Sb2Te2Se (#160) by r2SCAN+rVV10 -> cell volume per atom 30.8 A^3/atom; vs lab value: Sb2Te2Se (R-3m): volume 30.32 Å³/atom (302 K, diffraction)
pyrochlore erbium titanate by r2SCAN meta-GGA -> frequency of the highest polar LO mode 731 cm-1
SnPtCa2O6 (#14), electron carriers by HSE06 + spin-orbit coupling -> maximum power factor per unit relaxation time (PF/τ) at 300 K 13 ×10¹⁰ W/(m K² s), maximum power factor per unit relaxation time (PF/τ) at 600 K 35 ×10¹⁰ W/(m K² s), maximum power factor per unit relaxation time (PF/τ) at 900 K 56 ×10¹⁰ W/(m K² s)
SrFePO4F2 (#14) by r2SCAN+U -> largest phonon frequency in the Brillouin zone 1153 cm-1, centroid of the phonon DOS 402 cm-1, TD derived from the average phonon frequency 772 K, largest gap in the vibrational density of states (VDOS) 284 cm-1, zero-point energy 74.8 meV/atom, constant-volume specific heat capacity at 298 K 0.592 J/(g K)
PtBaGeO6 (#149) by r2SCAN meta-GGA (remark: without LO-TO splitting) -> highest-frequency Γ mode without LO–TO splitting 686 cm-1
Y2Te4O11 (C2/c), at 300 K by r2SCAN meta-GGA -> intragranular κ_lat along the a axis (grain size 100 nm) 2.5 W m⁻¹ K⁻¹, phonon thermal conductivity in the b direction inside one 100 nm grain 2.0 W m⁻¹ K⁻¹, intragrain lattice thermal conductivity along c for a grain size of 100 nm 1.7 W m⁻¹ K⁻¹
Sn5TeSe4 (C2/m) by HSE06 + spin-orbit coupling -> carrier concentration n = p in the undoped material at 300 K 6.5e+17 per cm³, carrier concentration n = p in the undoped material at 600 K 7.5e+18 per cm³, carrier concentration n = p in the undoped material at 900 K 2.3e+19 per cm³
Hg2MgS3 (#44), T = 300 K by r2SCAN+rVV10 -> κ_lat 0.93 W m⁻¹ K⁻¹, isotopically pure lattice thermal conductivity 0.94 W m⁻¹ K⁻¹, lattice thermal conductivity including grain-boundary scattering (100 nm grains) 0.80 W m⁻¹ K⁻¹, phonon thermal diffusivity 0.60 mm²/s, CV/V 1.55 MJ/(m³ K), anharmonic linewidth/frequency (heat-capacity-weighted, %) 6.8
SiSeS (#14), electron carriers by HSE06 + spin-orbit coupling -> 600 K Seebeck coefficient when doped to 1e+18 carriers per cubic centimeter -702 μV/K, 600 K Seebeck coefficient when doped to 1e+19 carriers per cubic centimeter -504 μV/K, 600 K Seebeck coefficient when doped to 1e+20 carriers per cubic centimeter -306 μV/K, 600 K Seebeck coefficient when doped to 1e+21 carriers per cubic centimeter -119 μV/K
Fe2PdO5 (C2/c) by r2SCAN+U -> largest phonon frequency in the Brillouin zone 714 cm-1, highest LO phonon frequency at Γ 713 cm-1, centroid of the phonon DOS 380 cm-1, TD derived from the average phonon frequency 728 K, largest gap in the vibrational density of states (VDOS) 42 cm-1, zero-point energy 70.6 meV/atom
LuCsS2 (#166), electron carriers by HSE06 + spin-orbit coupling -> 600 K Seebeck coefficient when doped to 1e+18 carriers per cubic centimeter -592 μV/K, 600 K Seebeck coefficient when doped to 1e+19 carriers per cubic centimeter -395 μV/K, 600 K Seebeck coefficient when doped to 1e+20 carriers per cubic centimeter -205 μV/K, 600 K Seebeck coefficient when doped to 1e+21 carriers per cubic centimeter -65 μV/K
ZnFeO5P (#9) by r2SCAN+U and HSE06 (remark: signs depend on the cell's orientation) -> e11 0.26 C/m², e12 0.27 C/m², e13 0.71 C/m², e15 -0.38 C/m², e24 0.13 C/m², e26 -0.08 C/m²